ordered In0.5Ga0.5N (P3m1); DFT (PBEsol); calculated minimum direct band gap 0.236 eV; vs experiment: In0.5Ga0.5N (alloy, wurtzite, P63mc): band gap = 1.75 eV (film, 295 K, optical absorption)
reidite (ZrSiO4) (I4_1/a), -2% biaxial strain parallel to (100); PBE0@PBE; calculated minimum direct band gap 7.208 eV
Br5 Cl1 Cs2 Pb1 Sn1 (Amm2); DFT (PBE); calculated minimum direct band gap 0.841 eV
anti-K2NiF4-type Ba4Sb2O, uniaxial strain ∥ [110]: +3%, transverse dimensions constant; DFT (PBE); calculated minimum direct band gap 0.699 eV